{"formula": "Ge3C5", "sg": "P-43m", "xc": "r2SCAN", "formation energy from the elements [eV atom⁻¹]": 0.7}
{"formula": "tin nitride (Sn3N4)", "sg": "No. 220", "xc": "TPSS", "m_h* (harmonic average over directions) [m0]": 0.836}
{"formula": "Tl4SnS4", "sg": "No. 215", "xc": "LDA", "C44 [GPa]": 4.92, "Hill-averaged Poisson ratio": 0.420, "polycrystalline longitudinal elastic wave velocity v_l [km/s]": 2.610, "transverse sound velocity v_t of the polycrystalline aggregate [km/s]": 0.971, "Debye temperature from elastic wave velocities [K]": 108.7}
{"formula": "Fe2Mn", "sg": "No. 164", "xc": "PBEsol", "remark": "not the ground state", "formation energy from the elements [eV atom⁻¹]": 0.0}
{"formula": "Al3InSb2As2", "sg": "No. 25", "xc": "SevenNet-l3i5 (machine-learned potential)", "Hill-averaged shear modulus G_H [GPa]": 20.25, "isotropic Young's modulus in the Voigt–Reuss–Hill (VRH) scheme [GPa]": 53.93, "Hill-averaged Poisson ratio": 0.332, "hardness (Vickers, empirical estimate) [GPa]": 3.058, "polycrystalline longitudinal elastic wave velocity v_l [km/s]": 4.330, "transverse sound velocity v_t of the polycrystalline aggregate [km/s]": 2.174}
{"formula": "hexagonal boron nitride", "case": "at 1.5 GPa", "experiment": "BN (hexagonal layered, P63/mmc): smallest direct gap 6.36 eV (film, 300 K, photocurrent excitation spectroscopy)", "xc": "GW (G₀W₀@PBE)", "calculated direct band gap [eV]": 4.909}
{"formula": "Cd7MgSe8", "sg": "No. 156", "xc": "r2SCAN", "mass per unit volume [g/cc]": 5.238, "average distance from each atom to its closest neighbor [angstrom]": 2.641, "a-axis lattice constant [angstrom]": 4.328, "lattice constant c [angstrom]": 28.20, "average distance from the Mg site to its 4 nearest neighbors [angstrom]": 2.598}
{"formula": "Cs2Pb2F3Br3", "sg": "Pmm2", "xc": "revPBE", "m_h* (harmonic average over directions) [m0]": 0.842}
{"formula": "silicon carbide (SiC)", "sg": "No. 194", "case": "uniaxial [11-20] strain of -2%", "xc": "PW91", "density of states within about 0.2 eV of the Fermi energy [states/eV per atom]": 0.112}
{"formula": "B1 indium nitride", "experiment": "InN (hexagonal, P63mc): density 6.89 g/cm³", "xc": "PBEsol", "mass per unit volume [g/cc]": 8.560, "a-axis lattice constant [angstrom]": 4.641}
{"formula": "CaCNP", "sg": "No. 160", "xc": "PBEsol", "remark": "without LO-TO splitting", "highest optical phonon frequency at Γ [cm⁻¹]": 1806}
{"formula": "Co2TeS2O8", "sg": "No. 15", "xc": "PBE+U", "highest spin moment of any atom [Bohr magnetons]": 2.730}